DFT results

## FeScSr<sub>3</sub>O<sub>6</sub> (R-3c)
DFT-r2SCAN results
maximum spin magnetic moment on a single atom: 4.060 μ_B

## CrTaN<sub>2</sub> (P4/mmm)
DFT-r2SCAN results
DOS near E<sub>F</sub> (about ±0.2 eV): 0.361 states/eV per atom
avg. Fermi velocity v<sub>F</sub>: 6.934 10⁵ m/s
spin polarization ratio near the Fermi energy: 22.99 %
maximum spin magnetic moment on a single atom: 2.801 μ_B

## wurtzite CdSe (P63mc)
PBE+D4 results
calculated energy band gap: 0.6 eV
measured: band gap 1.74 eV (α, 298 K)

## CsMnBi (P4/nmm), on the lattice of RbMnBi
LAK results
maximum spin magnetic moment on a single atom: 4.342 μ_B
measured: unstrained CsMnBi (P4/nmm): ordered moment 4.33 μB (powder, for Mn, 8.5 K, neutron diffraction)

## TiSn<sub>2</sub>SiO<sub>8</sub> (Cmm2)
DFT-r2SCAN results
remark: doubtful: it includes the strain energy of another functional's geometry
heat of formation: -2.5 eV/atom

## Sn4Ge3 (C2/m), at 8 GPa
DFT-PBE results
DOS near E<sub>F</sub> (about ±0.2 eV): 0.453 states/eV per atom

## Pb<sub>2</sub>STe (P3m1)
DFT-PBEsol results
average volume per atom: 30 Å³ per atom

## AlCrW<sub>2</sub>N<sub>2</sub> (P4mm), -1% biaxial strain in the (001) plane
DFT-r2SCAN results
calculated energy band gap: 0.0 eV

## La2ScAlO6 (P4/mmm)
HSEsol results
calculated lowest direct bandgap: 4.264 eV

## Ti<sub>3</sub>HfSi<sub>8</sub> (C222), -3.6% biaxial strain in the (001) plane
PET-MAD-S 1.6 (machine-learned potential) results
strain-induced change in total energy: 50.48 meV per atom
mean biaxial stress (tension positive): -17.03 GPa

## Mg<sub>2</sub>Sr (P6<sub>3</sub>/mmc)
DFT-PBE results
DOS near E<sub>F</sub> (about ±0.4 eV): 0.711 states/eV per atom

## AuF (I4/mmm)
r²SCAN+D3(BJ) results
calculated energy band gap: 0.0 eV

## HfTi<sub>2</sub>CN<sub>2</sub> (Imm2), +0.5% uniaxial strain along [100]
DFT-PBEsol results
calculated energy band gap: 0.0 eV

## BiCuSeCl<sub>2</sub> (Cmcm)
r²SCAN+D3(BJ) results
d<sub>max</sub> from Cl to its first coordination shell: 2.841 Å

## Al<sub>2</sub>BiYO<sub>6</sub> (P-3m1)
DFT-r2SCAN results
electron band mass: 0.46 m_e

## MgKAs (P4/nmm)
PBEsol+D3(BJ) results
harmonic mean of the directional hole effective masses: 0.616 m_e

## rhombohedral BaTiO3 (R3m)
DFT-PBE results
calculated lowest direct bandgap: 3.044 eV
measured: BaTiO3 (tetragonal, P4mm): smallest direct gap 3.13 eV (single crystal, 298 K, from k^2 extrapolation, optical absorption edge)

## InSc<sub>2</sub>N<sub>3</sub> (Immm), -3% uniaxial strain along [010], other dimensions held
DFT-PBE results
nearest-neighbor distance averaged over all atoms: 2.222 Å
shortest In–neighbor distance in the first coordination shell: 2.225 Å
d<sub>max</sub> from In to its first coordination shell: 2.361 Å

## Mo<sub>3</sub>W<sub>2</sub>HfN<sub>6</sub> (P-3m1), at 4 GPa
DFT-PBEsol results
average volume per atom: 10 Å³ per atom

## Au2PbPBi (Amm2)
DFT-PBE results
DOS near E<sub>F</sub> (about ±0.2 eV): 0.429 states/eV per atom

## Sn<sub>2</sub>RbCsBr<sub>6</sub> (P4/mmm), +1% biaxial strain in the (100) plane
DFT-r2SCAN results
mean biaxial stress (tension positive): 0.527 GPa

## zincblende MgTe
PET-MAD-S 1.6 (machine-learned potential) results
average volume per atom: 34 Å³ per atom
measured: MgTe (P63mc): volume 33.00 Å³/atom (diffraction)

## Zr4GeO10 (R-3m)
DFT-PBEsol results
harmonic mean of the directional hole effective masses: 1.273 m_e

## Cs3Bi7Se12 (Cm), -1% uniaxial strain along [100]
DFT-PBE results
electron band mass: 0.21 m_e